DFT results

[MACE-MPA-0 (machine-learned potential)] SrSc2HfO6 (R3): volume = 13.2 Å³/atom
[HSE06 hybrid DFT] Co6SiGe (Fm-3m): volume = 11.9 Å³/atom
[r²SCAN+rVV10] CsBeAs (P-6m2): volume = 25.9 Å³/atom
[GGA-PBEsol] Mn2OsSn (F-43m) (remark: doubtful): volume = 14.1 Å³/atom
[PET-MAD-S 1.6 (machine-learned potential)] CaOBr (C2/m): volume = 22.6 Å³/atom
[rVV10] Ti2SnSSe5 (P3m1): volume = 23.7 Å³/atom
[GGA-PBEsol] InSb (R-3m): volume = 27.5 Å³/atom; vs measured: InSb (F-43m): volume 33.98 Å³/atom (diffraction)
[WC] GaAlSb2 (P3m1), uniaxial strain ε = +2% along [0001]: volume = 29.7 Å³/atom